Simulation summary

Crystal & Space group & System & Functional & Remark & Result & measured \\
\hline
Pd8Te & I4/mmm & +2% uniaxial strain along [001] & r²SCAN+SOC & - & D(E) averaged from about 0.2 eV below to about 0.2 eV above E$_{F}$ 0.949 states/eV per atom & - \\
Sr2HfSe4 & Pbam & - & PET-OMat-S (machine-learned potential) & - & formation energy -1.71 eV/atom & - \\
NbTeSe$_{4}$ & C2/c & - & r²SCAN+rVV10 & doubtful: it includes the strain energy of another functional's geometry & formation energy -0.41 eV/atom & - \\
RbYSnBr$_{6}$ & P312 & - & MACE-MPA-0 (machine-learned potential) & - & average volume per atom 43.2 A^3/atom & - \\
monoclinic copper germanium sulfide & Cc & under uniaxial strain of +1.6% in the [001] direction, other dimensions fixed & HISS & - & calculated minimum direct band gap 1.916 eV; elastic strain energy 1.999 meV atom⁻¹; uniaxial stress (tension positive) 2.171 GPa & unstrained Cu2GeS3 (Cc): band gap = 1.59 eV (exciton photoluminescence) \\
K5AgO2S & P4/mmm & on the lattice of K5AuO2S & r2SCAN & without LO-TO splitting & highest phonon wavenumber at q = 0 (without LO–TO splitting) 566 cm^-1 & - \\
Hf$_{3}$RhCu$_{2}$ & P4/mmm & - & r2SCAN & - & average volume per atom 16.9 A^3/atom & - \\
RbNa$_{2}$SbO$_{4}$ & I-42m & biaxially strained by +1% in the (001) plane & r2SCAN & - & lowest zone-centre optic mode frequency (negative when imaginary) 105.4 cm^-1; mean electronic dielectric constant ε$_{∞}$ 2.701; polarization-averaged long-wavelength refractive index 1.644; refractive index difference n$_{e}$ − n$_{o}$ 0.016 & - \\